DFT results

Q: What does WC give for Ru2Al3 in P-3m1?
A: The mean density of states in a window of roughly ±0.2 eV centred on E_F is 0.376 states/eV per atom.

Q: What does SCAN+rVV10 give for KCu4P3 in R-3m, #166?
A: The cell volume per atom is 16.9 Å3/atom.

Task: estimate the r2SCAN result for YInSc2Te2 in P4mm, #99.
Answer: formation energy per atom -0.70 eV/atom

Q: What does r²SCAN+rVV10 give for LaSi2NbO8 in I-4, #82 (remark: doubtful)?
A: The CBM effective mass is 4.49 mₑ.

Q: What does HSE06 give for Ta2W2Co in I4/mmm, #139 (remark: not the ground state)?
A: The mean density of states in a window of roughly ±0.2 eV centred on E_F is 0.348 states/eV per atom, the spin polarisation near the Fermi level is 41.70 % and the largest local magnetic moment (spin contribution) is 1.932 Bohr magnetons.

Task: estimate the PET-OMat-S (machine-learned potential) result for FeSi-type CoSi (uniaxially strained by +2.4% along [110], zero transverse strain) (remark: without LO-TO splitting).
Answer: maximum zone-center phonon frequency (no LO-TO splitting) 418 cm^-1
In experiments on unstrained CoSi (B20 cubic, P213), the highest zone-centre phonon is 423.4 cm⁻¹ (single crystal, 40 K, inelastic neutron scattering).

Task: estimate the PET-OMAD-S (machine-learned potential) result for Cd4MgS4Se in R3m, #160 (ε_biax = +1.6% in the (11-20) plane).
Answer: energy difference ΔE with respect to the unstrained lattice 3.401 meV per atom and average of the two in-plane principal stresses (tension taken as positive) 1.358 GPa

Q: What does HSE06 give for Cs2Y2MgZnSe6 in Amm2, #38?
A: The calculated direct band gap is 3.330 eV.

Q: What does LDA (VWN) give for RuIr3 in P4/mmm, #123 (constrained to the FeIr3 lattice)?
A: The mean density of states in a window of roughly ±0.4 eV centred on E_F is 0.862 states/eV per atom.

Q: What does PBEsol give for RuCu3 in I4/mmm?
A: The mean ρ_0 × λ over crystal directions is 11.13 10⁻¹⁶ Ω m², the bulk resistivity × MFP, basal plane is 11.35 10⁻¹⁶ Ω m², the ρ_0λ along c is 10.71 10⁻¹⁶ Ω m², the Voigt-Reuss-Hill Poisson ratio ν_VRH is 0.346, the aggregate compressional wave velocity V_P is 5.420 km/s and the transverse sound velocity v_t of the polycrystalline aggregate is 2.627 km/s.

Q: What does PBEsol give for HgSc4As4Se in R3m, #160 (uniaxially strained by +3% along [11-20], zero transverse strain)?
A: The energy difference ΔE with respect to the unstrained lattice is 5.300 meV per atom and the uniaxial stress (+ tensile, − compressive) is 2.015 GPa.

Q: What does r²SCAN+SOC give for Ta4W2Ti3 in P-3m1, #164 (constrained to the Ta4W2Mo3 lattice)?
A: The mean density of states in a window of roughly ±0.2 eV centred on E_F is 1.354 states/eV per atom.

Q: What does PBEsol give for MgZnGe2As4 in Pc, #7?
A: The formation energy per atom is -0.16 eV/atom.

Task: estimate the LDA result for YAl2 in P6/mmm, #191 (ε_biax = +2% in the (0001) plane) (remark: without LO-TO splitting).
Answer: maximum zone-center phonon frequency (no LO-TO splitting) 340 cm^-1

Task: estimate the MACE-MPA-0 (machine-learned potential) result for Ir4P4Te3S in R3 (remark: without LO-TO splitting).
Answer: maximum zone-center phonon frequency (no LO-TO splitting) 364 cm^-1

Q: What does r²SCAN+D3(BJ) give for RhPdCuAl in F-43m, #216 (ε_biax = +2% in the (111) plane)?
A: The cell volume per atom is 13.3 Å3/atom.

Task: estimate the r2SCAN result for Zr4LiCu in Cmmm, #65.
Answer: cell volume per atom 19.8 Å3/atom

Q: What does PET-OMat-S (machine-learned potential) give for Ta2Zr2MoP5 in P-6m2, #187?
A: The formation energy per atom is -0.96 eV/atom.

Task: estimate the HSE06 result for ordered Ge0.25Si0.75C in P-4m2, #115 (ε_[001] = -3%, uniaxial).
Answer: calculated energy gap 2.14 eV

Q: What does RPA@r²SCAN give for LiIrSe2 in P-3m1, #164?
A: The formation energy per atom is -0.74 eV/atom.

Q: What does PBEsol give for NaMg2AlSe4 in I-42m, #121 (remark: doubtful)?
A: The reciprocal of the direction-averaged inverse hole effective mass is 0.529 mₑ.

Task: estimate the WC result for NiAuTe in F-43m (on the lattice of NiCuTe).
Answer: net magnetic moment μ 0.00 μ_B/atom

Q: What does optPBE-vdW give for Hg2Zn2Se3Te in Cm, #8 (remark: doubtful: it includes the strain energy of another functional's geometry)?
A: The formation energy per atom is -0.34 eV/atom.

Task: estimate the PET-MAD-S 1.6 (machine-learned potential) result for Mg2SiTe4 in I-42m.
Answer: Voigt–Reuss–Hill shear modulus 10.76 GPa, VRH Young's modulus 28.12 GPa, single-crystal elastic constant C11 38.93 GPa, single-crystal elastic constant C12 12.00 GPa, single-crystal elastic constant C13 21.57 GPa and single-crystal elastic constant C33 29.95 GPa

Task: estimate the LC-ωPBE result for B4CO4 in I-4 (at 5 GPa).
Answer: calculated energy gap 12.63 eV

Q: What does HSE06 give for BaZnBO3F in P-6, #174?
A: The calculated energy gap is 5.48 eV.
In the lab, it shows an optical gap of 5.56 eV (UV cut-off).

Q: What does r2SCAN give for InSiCN in P3m1, #156?
A: The CBM effective mass is 0.23 mₑ.

Task: estimate the PBEsol result for Pb7Sn3 in C2/m (-2% biaxial strain in the (001) plane) (remark: without LO-TO splitting).
Answer: maximum zone-center phonon frequency (no LO-TO splitting) 86 cm^-1

Task: estimate the r²SCAN+D3(BJ) result for AlGa3S4F4 in P3m1, #156.
Answer: frequency of the lowest Γ-point optical mode (negative values denote imaginary frequencies) 71.73 cm^-1

Q: What does LDA give for Ga4AlN4As in I-4m2, #119 (P = 5 GPa)?
A: The cell volume per atom is 12.4 Å3/atom.

Q: What does PBEsol give for PdGa2S4 in C2/m, #12?
A: The mean density of states in a window of roughly ±0.2 eV centred on E_F is 0.459 states/eV per atom.

Q: What does HISS give for Ag2PbGeCl6 in R3, #146?
A: The cell volume per atom is 28.7 Å3/atom.